Simulation summary

According to PBEsol, Ba10AsP5 (space group Amm2) has an average volume per atom of 35 Å³ per atom.
At the r2SCAN level, the (010) face of Si2GeN4 (space group P21/m) (7.4 Å thin film) shows a theoretical Eg of 1.3 eV.
At the r2SCAN level, a sheet of Sn3Te2S4 shows a CBM depth below vacuum of 5.2 eV.
At the SevenNet-0 (machine-learned potential) level, SmSF (space group P4/nmm) shows an average volume per atom of 17 Å³ per atom. As measured, it has a volume of 17.18 Å³/atom (diffraction).
At the r2SCAN level, C8N4H24BrCl (space group P21) shows a K0 of 12 GPa.
At the HSE06 level, neutral interstitial H in Sr2PtPd3 (space group R-3m) (calculated in a cell of 24 atoms) shows a density of states within about 0.4 eV of the Fermi energy of 0.312 states/eV per atom.
According to PBEsol, Se substituting for N in ZnCN2 (space group C2) (1 in 16) has a net spin magnetisation per cell of 1 μB and a maximum spin magnetic moment on a single atom of 0.155 μB.
According to MS2, the (110) surface of Pb3Sn3SeTe5 (space group P2/m) (7.7 Å film) has a CBM depth below vacuum of 4.1 eV.
According to r2SCAN, Bi incorporated on the Sc sublattice in CrB-type ScSi (space group Cmcm) (x_Bi = 25%) has a unit-cell edge length a of 4.086 Å, a unit-cell parameter b of 10.39 Å, a unit-cell parameter c of 3.712 Å, an average distance from the dopant site to its 7 nearest neighbors of 3.022 Å and a volumetric strain based on volume per atom of 8.916 %.
At the PBEsol level, the (11-20) face of Ir3Co (space group P-6m2) (6.7 Å thin film) shows a work function of 4.9 eV.
At the HSE06 level, CaMo2O4 (space group Imma) shows a unit-cell edge length a of 6.814 Å and a unit-cell parameter c of 7.330 Å.
At the SG4 level, the (001) face of Ba2MgO3 (space group C2/c) (6.2 Å thin film) shows a CBM depth below vacuum of 1.4 eV.